ZrIr3B (space group Pm-3m) was studied in GGA-PBEsol, where its lowest optical-branch frequency at the BZ center (negative for an imaginary mode) equals 72.71 cm-1, its reflectance at 589 nm equals 41.71 %, its refractive index n (λ = 589 nm) equals 4.352, its k at 589 nm equals 1.103, its refractive index n (λ = 193 nm) equals 1.549 and its k at 193 nm equals 2.015.

V5C3P2 (space group R-3m) was studied in r²SCAN, where its mean atomic volume equals 11 A^3/atom.

Within N12-SX, InGeTe3 (space group P-31m) ((0001) biaxial strain, ε = +0.5%) is found to have a calculated smallest valence-to-conduction band gap at the same k-point of 1.310 eV.

Within SevenNet-l3i5 (machine-learned potential), V2MoC2 (space group Cmc21) (remark: without LO-TO splitting) is found to have a highest Γ-point phonon frequency of 680 cm-1.

Within MS2, L12 Ni3Ge is found to have a mean atomic volume of 11 A^3/atom.

CuGa2AlO5 (space group P3m1) was studied in rev-vdW-DF2, where its mean atomic volume equals 11 A^3/atom.

HfTaWN3 (space group P3m1) was studied in MS2, where its E_f equals -0.8 eV per atom.

Within HSE, elemental lithium (space group I4/mmm) is found to have a mean atomic volume of 21 A^3/atom. As measured, Li (Im-3m) has a volume of 21.61 Å³/atom (293 K, diffraction).

Within SOGGA, IrPd3 (space group Pm-3m) is found to have an E_f of 0.1 eV per atom.

Cd3Zn3S2Se4 (space group Pm) was studied in PET-MAD-S 1.6 (machine-learned potential), where its lowest optical-branch frequency at the BZ center (negative for an imaginary mode) equals 31.77 cm-1.

PrAgAl3 (space group I4mm) (+1.5% biaxial strain in the (100) plane) was studied in GGA-PBEsol, where its mean atomic volume equals 20 A^3/atom.

Within GFN1-xTB (tight binding), ordered In0.5Ga0.5P (space group P3m1) ((0001) biaxial strain, ε = -3%) is found to have a mean atomic volume of 23 A^3/atom.